First-principles data

compound & space group & functional & result & observed \\
\hline
Au1 Cu1 Mg1 Pt1 & Pmmm, no. 47 & r²SCAN & plasma frequency 5.71 eV; rms Fermi velocity 9.91 ×10⁵ m/s; resistivity times mean free path 15.8 ×10⁻¹⁶ Ω m²; lowest plasma frequency 4.78 eV; highest plasma frequency 6.13 eV; resistivity times mean free path along best axis 13.3 ×10⁻¹⁶ Ω m² & - \\
Bi4 In15 Mg1 & P4/mmm, no. 123 & r2SCAN+rVV10 & plasma frequency 6.02 eV; rms Fermi velocity 9.49 ×10⁵ m/s; resistivity times mean free path 13.7 ×10⁻¹⁶ Ω m²; lowest plasma frequency 4.40 eV; highest plasma frequency 6.68 eV; resistivity times mean free path along best axis 11.3 ×10⁻¹⁶ Ω m² & - \\
Hf2 S1 & P$\bar{3}$m1, no. 164 & r²SCAN & plasma frequency 3.47 eV; rms Fermi velocity 6.19 ×10⁵ m/s; resistivity times mean free path 26.6 ×10⁻¹⁶ Ω m²; lowest plasma frequency 3.03 eV; highest plasma frequency 4.22 eV; resistivity times mean free path along best axis 20.1 ×10⁻¹⁶ Ω m² & - \\
FeCo2Pt6 & Fmmm & r²SCAN & plasma frequency 6.39 eV; rms Fermi velocity 7.09 ×10⁵ m/s; resistivity times mean free path 9.54 ×10⁻¹⁶ Ω m²; lowest plasma frequency 5.19 eV; highest plasma frequency 6.93 eV; resistivity times mean free path along best axis 7.82 ×10⁻¹⁶ Ω m² & - \\
MnFeSb & Pnma & r²SCAN & plasma frequency 2.55 eV; rms Fermi velocity 3.77 ×10⁵ m/s; resistivity times mean free path 31.0 ×10⁻¹⁶ Ω m²; lowest plasma frequency 1.61 eV; highest plasma frequency 3.19 eV; resistivity times mean free path along best axis 20.5 ×10⁻¹⁶ Ω m² & - \\
Al1 Mg2 Sn1 & I4/mmm, no. 139 & r²SCAN & plasma frequency 8.86 eV; rms Fermi velocity 13.4 ×10⁵ m/s; resistivity times mean free path 8.69 ×10⁻¹⁶ Ω m²; lowest plasma frequency 7.70 eV; highest plasma frequency 9.38 eV; resistivity times mean free path along best axis 7.98 ×10⁻¹⁶ Ω m² & - \\
La1 Pb1 Rh1 & P$\bar{6}$2m, no. 189 & r²SCAN & plasma frequency 2.78 eV; rms Fermi velocity 2.66 ×10⁵ m/s; resistivity times mean free path 19.7 ×10⁻¹⁶ Ω m²; lowest plasma frequency 2.65 eV; highest plasma frequency 3.02 eV; resistivity times mean free path along best axis 16.9 ×10⁻¹⁶ Ω m² & - \\
Al2 La1 Y4 & R$\bar{3}$m, no. 166 & r²SCAN & plasma frequency 2.17 eV; rms Fermi velocity 2.59 ×10⁵ m/s; resistivity times mean free path 29.0 ×10⁻¹⁶ Ω m²; lowest plasma frequency 1.90 eV; highest plasma frequency 2.29 eV; resistivity times mean free path along best axis 26.2 ×10⁻¹⁶ Ω m² & - \\
O6 Os1 Sr3 & P$\bar{1}$, no. 2 & r²SCAN & plasma frequency 0.52 eV; rms Fermi velocity 0.90 ×10⁵ m/s; resistivity times mean free path 200 ×10⁻¹⁶ Ω m²; lowest plasma frequency 0.30 eV; highest plasma frequency 0.62 eV; resistivity times mean free path along best axis 151 ×10⁻¹⁶ Ω m² & - \\
Au1 Ga3 Mg3 Pt2 & P$\bar{6}$2m, no. 189 & r²SCAN & plasma frequency 5.35 eV; rms Fermi velocity 7.80 ×10⁵ m/s; resistivity times mean free path 14.8 ×10⁻¹⁶ Ω m²; lowest plasma frequency 5.00 eV; highest plasma frequency 5.52 eV; resistivity times mean free path along best axis 14.6 ×10⁻¹⁶ Ω m² & - \\
Cu2 Ge4 Hf1 V1 & P4mm, no. 99 & r²SCAN & plasma frequency 2.76 eV; rms Fermi velocity 4.64 ×10⁵ m/s; resistivity times mean free path 32.4 ×10⁻¹⁶ Ω m²; lowest plasma frequency 1.82 eV; highest plasma frequency 3.12 eV; resistivity times mean free path along best axis 26.1 ×10⁻¹⁶ Ω m² & - \\
Er1 Nb6 Sn5 & R$\bar{3}$m, no. 166 & r²SCAN & plasma frequency 1.79 eV; rms Fermi velocity 2.37 ×10⁵ m/s; resistivity times mean free path 42.8 ×10⁻¹⁶ Ω m²; lowest plasma frequency 0.96 eV; highest plasma frequency 2.09 eV; resistivity times mean free path along best axis 32.7 ×10⁻¹⁶ Ω m² & - \\
VPdSi & Pnma & r²SCAN & plasma frequency 0.82 eV; rms Fermi velocity 2.11 ×10⁵ m/s; resistivity times mean free path 171 ×10⁻¹⁶ Ω m²; lowest plasma frequency 0.72 eV; highest plasma frequency 0.97 eV; resistivity times mean free path along best axis 139 ×10⁻¹⁶ Ω m² & - \\
Ag14 Al1 Si1 & Amm2, no. 38 & r²SCAN & plasma frequency 5.84 eV; rms Fermi velocity 8.79 ×10⁵ m/s; resistivity times mean free path 13.9 ×10⁻¹⁶ Ω m²; lowest plasma frequency 5.29 eV; highest plasma frequency 6.14 eV; resistivity times mean free path along best axis 12.6 ×10⁻¹⁶ Ω m² & - \\
Bi1 Rh1 Y2 & P2$_1$/m, no. 11 & r2SCAN+rVV10 & plasma frequency 1.98 eV; rms Fermi velocity 4.37 ×10⁵ m/s; resistivity times mean free path 58.5 ×10⁻¹⁶ Ω m²; lowest plasma frequency 1.15 eV; highest plasma frequency 2.51 eV; resistivity times mean free path along best axis 39.7 ×10⁻¹⁶ Ω m² & - \\
Ba1 Sb2 Yb2 & P$\bar{3}$m1, no. 164 & r2SCAN+rVV10 & plasma frequency 0.85 eV; rms Fermi velocity 1.31 ×10⁵ m/s; resistivity times mean free path 171 ×10⁻¹⁶ Ω m²; lowest plasma frequency 0.70 eV; highest plasma frequency 0.92 eV; resistivity times mean free path along best axis 148 ×10⁻¹⁶ Ω m² & - \\
MgInSn3 & Ama2 & r²SCAN & plasma frequency 3.05 eV; rms Fermi velocity 5.37 ×10⁵ m/s; resistivity times mean free path 30.7 ×10⁻¹⁶ Ω m²; lowest plasma frequency 1.96 eV; highest plasma frequency 4.06 eV; resistivity times mean free path along best axis 18.5 ×10⁻¹⁶ Ω m² & - \\
Mn3 Nb2 Ni1 & R$\bar{3}$m, no. 166 & r²SCAN & plasma frequency 1.69 eV; rms Fermi velocity 1.24 ×10⁵ m/s; resistivity times mean free path 23.9 ×10⁻¹⁶ Ω m²; lowest plasma frequency 1.49 eV; highest plasma frequency 2.04 eV; resistivity times mean free path along best axis 17.6 ×10⁻¹⁶ Ω m² & - \\
Ga1 Ge1 Pt1 Sc1 & Cmc2$_1$, no. 36 & r²SCAN & plasma frequency 3.76 eV; rms Fermi velocity 4.74 ×10⁵ m/s; resistivity times mean free path 20.3 ×10⁻¹⁶ Ω m²; lowest plasma frequency 3.39 eV; highest plasma frequency 4.16 eV; resistivity times mean free path along best axis 16.1 ×10⁻¹⁶ Ω m² & - \\
Ni1 Sn1 Y2 & P2$_1$/m, no. 11 & r²SCAN & plasma frequency 2.36 eV; rms Fermi velocity 3.73 ×10⁵ m/s; resistivity times mean free path 36.5 ×10⁻¹⁶ Ω m²; lowest plasma frequency 1.27 eV; highest plasma frequency 2.79 eV; resistivity times mean free path along best axis 27.0 ×10⁻¹⁶ Ω m² & - \\
Mn2 Se4 Zn1 & Fd$\bar{3}$m, no. 227 & r²SCAN & plasma frequency 2.28 eV; rms Fermi velocity 3.31 ×10⁵ m/s; resistivity times mean free path 32.6 ×10⁻¹⁶ Ω m²; spin polarisation of current 100 % & - \\
fcc YH$_2$ & - & r²SCAN & plasma frequency 4.74 eV; rms Fermi velocity 6.85 ×10⁵ m/s; resistivity times mean free path 15.1 ×10⁻¹⁶ Ω m² & YH2 (Fm-3m): plasma energy 4.45 eV (film, ellipsometry) \\
Cu1 Mg1 Sc1 Zr1 & P4mm, no. 99 & r²SCAN & plasma frequency 3.88 eV; rms Fermi velocity 3.41 ×10⁵ m/s; resistivity times mean free path 12.5 ×10⁻¹⁶ Ω m²; lowest plasma frequency 3.20 eV; highest plasma frequency 4.18 eV; resistivity times mean free path along best axis 10.7 ×10⁻¹⁶ Ω m² & - \\
Au1 Ta1 & P4/nmm, no. 129 & r²SCAN & plasma frequency 6.53 eV; rms Fermi velocity 6.49 ×10⁵ m/s; resistivity times mean free path 8.49 ×10⁻¹⁶ Ω m²; lowest plasma frequency 5.12 eV; highest plasma frequency 7.14 eV; resistivity times mean free path along best axis 7.02 ×10⁻¹⁶ Ω m² & - \\
CaMg2Pd2Sn2 & R-3m & r²SCAN & plasma frequency 4.65 eV; rms Fermi velocity 6.20 ×10⁵ m/s; resistivity times mean free path 15.3 ×10⁻¹⁶ Ω m²; lowest plasma frequency 2.58 eV; highest plasma frequency 5.40 eV; resistivity times mean free path along best axis 11.6 ×10⁻¹⁶ Ω m² & - \\
Ga1 Hf2 V3 & R$\bar{3}$m, no. 166 & r²SCAN & plasma frequency 3.65 eV; rms Fermi velocity 2.74 ×10⁵ m/s; resistivity times mean free path 11.0 ×10⁻¹⁶ Ω m²; lowest plasma frequency 3.50 eV; highest plasma frequency 3.94 eV; resistivity times mean free path along best axis 9.38 ×10⁻¹⁶ Ω m² & - \\
Au1 Sn2 Sr1 Zn1 & I$\bar{4}$m2, no. 119 & r²SCAN & plasma frequency 4.74 eV; rms Fermi velocity 9.41 ×10⁵ m/s; resistivity times mean free path 21.6 ×10⁻¹⁶ Ω m²; lowest plasma frequency 3.99 eV; highest plasma frequency 5.07 eV; resistivity times mean free path along best axis 19.5 ×10⁻¹⁶ Ω m² & - \\
B1 Ni4 Si1 & Pnma, no. 62 & r²SCAN & plasma frequency 3.91 eV; rms Fermi velocity 3.41 ×10⁵ m/s; resistivity times mean free path 11.6 ×10⁻¹⁶ Ω m²; lowest plasma frequency 3.08 eV; highest plasma frequency 5.09 eV; resistivity times mean free path along best axis 6.68 ×10⁻¹⁶ Ω m² & - \\
Fe1 Ga2 Y1 & Cmmm, no. 65 & r²SCAN & plasma frequency 3.01 eV; rms Fermi velocity 3.96 ×10⁵ m/s; resistivity times mean free path 23.3 ×10⁻¹⁶ Ω m²; lowest plasma frequency 1.31 eV; highest plasma frequency 3.72 eV; resistivity times mean free path along best axis 15.5 ×10⁻¹⁶ Ω m² & - \\
Pt4 Ti3 & R$\bar{3}$, no. 148 & r²SCAN & plasma frequency 2.35 eV; rms Fermi velocity 2.29 ×10⁵ m/s; resistivity times mean free path 21.6 ×10⁻¹⁶ Ω m²; lowest plasma frequency 2.10 eV; highest plasma frequency 2.79 eV; resistivity times mean free path along best axis 16.0 ×10⁻¹⁶ Ω m² & - \\
Pd1 Rh1 Te6 & R$\bar{3}$, no. 148 & r2SCAN+rVV10 & plasma frequency 3.93 eV; rms Fermi velocity 5.25 ×10⁵ m/s; resistivity times mean free path 18.2 ×10⁻¹⁶ Ω m²; lowest plasma frequency 3.50 eV; highest plasma frequency 4.68 eV; resistivity times mean free path along best axis 13.5 ×10⁻¹⁶ Ω m² & - \\
Ca3RuGa3 & C2/m & r²SCAN & plasma frequency 2.51 eV; rms Fermi velocity 3.21 ×10⁵ m/s; resistivity times mean free path 26.9 ×10⁻¹⁶ Ω m²; lowest plasma frequency 1.28 eV; highest plasma frequency 3.44 eV; resistivity times mean free path along best axis 14.9 ×10⁻¹⁶ Ω m² & - \\